In the lab, NaSi3BO8 (P-1) shows a refractive index of 1.554 (at 589 nm, least principal value, immersion on a universal stage in white light). We ran r2SCAN shifted to the HSE06 gap on NaSi3BO8 (P-1) and found that its static refractive index n(0) is 1.55, its ε_∞ is 2.40, its refractive index at a wavelength of 589 nm is 1.56, its optical birefringence (λ → ∞) is 0.006, its birefringence at 589 nm is 0.006 and its V_d is 91.
When LaPd4Sb (Cmmm) is calculated with r²SCAN, the interband part of Im ε(ω) at a photon energy of 3 eV is 10 and the interband part of Im ε(ω) at a photon energy of 5 eV is 6.2.
When SrLaAsO (Pmc21) is calculated with r2SCAN+rVV10, the ∂E_g/∂p is -2.5 meV/GPa, the computed slope of E_g versus the natural logarithm of volume is 0.13 eV, the computed logarithmic volume derivative of the minimum direct bandgap is 0.13 eV and the modulus of hydrostatic compression is 53.3 GPa.
When β-CaP2O6 is calculated with r²SCAN, the DOS effective mass m_d* of the conduction band is 0.56 m_e, the 300 K effective density of conduction-band states N_C is 1e+19 cm^-3, the CB1–CB2 separation is 0.30 eV, the m_h* is 9.6 m_e, the m_h* (DOS) is 14 m_e and the effective density of states for holes at T = 300 K is 1.3e+21 cm^-3.
When FeLa2C (Immm, orthorhombic) is calculated with r2SCAN+rVV10 (remark: metallic, and in good metals electrons carry most of the heat), the bulk-to-shear modulus ratio is 2.12, the P-wave velocity V_P is 3.59 km s⁻¹, the v_t is 1.93 km s⁻¹, the Debye velocity is 2.15 km s⁻¹, the θ_Debye is 218 K and the κ_L,min is 0.48 W/m-K.
When UFe2I8 (C2/m, monoclinic) is calculated with r2SCAN+U+rVV10, the largest spin magnetic moment in an atom-centered sphere is 3.55 Bohr magnetons.
We ran r2SCAN+U on Fe2Mn3Li5O10 (P-1, triclinic) and found that its energy above the ground-state hull is 38 meV per atom and its crystallographic density D_x is 4.29 g cm⁻³.
When AcLa4N5 (Immm, orthorhombic) is calculated with r²SCAN, the DOS at the Fermi level (SOC included) is 0.03 per eV per atom.
We ran r²SCAN on AlTlGeS3 (P21/m, monoclinic) and found that its b-axis electron effective mass is 0.31 m_e, its out-of-plane (⊥ ab) electron effective mass m* is 0.87 m_e and its electron effective mass along a is 0.92 m_e.
When GaPdLaN (P4/nmm, tetragonal) is calculated with r²SCAN, the interband part of Im ε(ω) at a photon energy of 3 eV is 7.7 and the interband part of Im ε(ω) at a photon energy of 5 eV is 7.2.
When ZrU2Li3S6 (C2/m, monoclinic) is calculated with r²SCAN, the computed band gap E_g is 0.0 eV.
When BiBa5SbO2 (P4/mmm, tetragonal) is calculated with r2SCAN+rVV10, the energy spacing of the two uppermost valence bands is 0.00 eV.